Formula & Space group & Functional & Remark & Result & measured \\
\hline
B2 FeCo & - & r²SCAN & - & max. atomic moment 3.09 μB; μ_0M_s 2.46 T; absolute DOS spin polarization at E$_{F}$ 17.6 %; energy change from FM to the most stable non-FM ordering 339 meV per magnetic atom & ordered moment 2.9 μB (for Fe, ordered alloy, neutron diffraction and magnetometer), saturation magnetisation 2.433 T (wairauite) \\
Al4 Fe5 & #139 & r²SCAN & - & max. atomic moment 2.82 μB; μ_0M_s 1.25 T; absolute DOS spin polarization at E$_{F}$ 40 %; energy change from FM to the most stable non-FM ordering 119 meV per magnetic atom & - \\
Br2 Co4 Mg1 O12 Te4 & #15 & r²SCAN+U+rVV10 & - & max. atomic moment 2.58 μB; μ_0M_s 0.00 T; energy change from FM to the most stable non-FM ordering -5 meV per magnetic atom & - \\
Fe2 Li1 Na1 O12 Sn4 & #5 & HSE & - & max. atomic moment 4.03 μB; μ_0M_s 0.00 T; energy change from FM to the most stable non-FM ordering -5 meV per magnetic atom & - \\
orthorhombic YVO$_{3}$ & - & r²SCAN+U+rVV10 & - & max. atomic moment 1.52 μB; μ_0M_s 0.42 T; energy change from FM to the most stable non-FM ordering 2 meV per magnetic atom & ordered moment 1.6 μB (distorted perovskite, below 71 K, for V, neutron scattering) \\
Mg1 O10 V5 & #1 & r²SCAN+U & - & max. atomic moment 1.46 μB; μ_0M_s 0.47 T; energy change from FM to the most stable non-FM ordering 3 meV per magnetic atom & - \\
scheelite CeNbO$_{4}$ & - & r²SCAN & the magnetic order is undecided & max. atomic moment 0.94 μB; μ_0M_s 0.14 T; energy change from FM to the most stable non-FM ordering 0.0 meV per magnetic atom & - \\
Ir2 O6 Sc1 & #162 & r²SCAN & - & max. atomic moment 0.62 μB; μ_0M_s 0.00 T; absolute DOS spin polarization at E$_{F}$ 0.00 %; energy change from FM to the most stable non-FM ordering -15 meV per magnetic atom & - \\
Cu1 Mn2 O5 & #15 & r²SCAN+U+rVV10 & - & max. atomic moment 2.55 μB; μ_0M_s 0.76 T; energy change from FM to the most stable non-FM ordering -54 meV per magnetic atom & - \\
Ba3 Mn2 O8 & #166 & r²SCAN & - & max. atomic moment 1.44 μB; μ_0M_s 0.00 T; energy change from FM to the most stable non-FM ordering -3 meV per magnetic atom & - \\
Bi3 Ir1 O7 & #63 & r²SCAN & the magnetic order is undecided & max. atomic moment 0.29 μB; μ_0M_s 0.06 T; absolute DOS spin polarization at E$_{F}$ 14 %; energy change from FM to the most stable non-FM ordering -1 meV per magnetic atom & - \\
Co3 Ge4 Os1 Pr2 & #115 & r²SCAN & 4f moments left out & max. atomic moment 1.14 μB; μ_0M_s 0.00 T; absolute DOS spin polarization at E$_{F}$ 0.00 % & - \\
CrTiO4 & P21/c & r²SCAN & - & max. atomic moment 1.77 μB; μ_0M_s 0.39 T; energy change from FM to the most stable non-FM ordering 9 meV per magnetic atom & - \\
Eu5Nb4O15 & P-3m1 & r²SCAN & the magnetic order is undecided & max. atomic moment 6.73 μB; μ_0M_s 0.26 T; absolute DOS spin polarization at E$_{F}$ 49 %; energy change from FM to the most stable non-FM ordering -1 meV per magnetic atom & - \\
Ca1 Fe1 Ge2 Mn1 & #129 & r²SCAN & - & max. atomic moment 3.65 μB; μ_0M_s 0.00 T; absolute DOS spin polarization at E$_{F}$ 0.00 %; energy change from FM to the most stable non-FM ordering -109 meV per magnetic atom & - \\
Cr1 F4 Na2 & #14 & r²SCAN+U & the magnetic order is undecided & max. atomic moment 3.09 μB; μ_0M_s 0.527 T; energy change from FM to the most stable non-FM ordering 1 meV per magnetic atom & - \\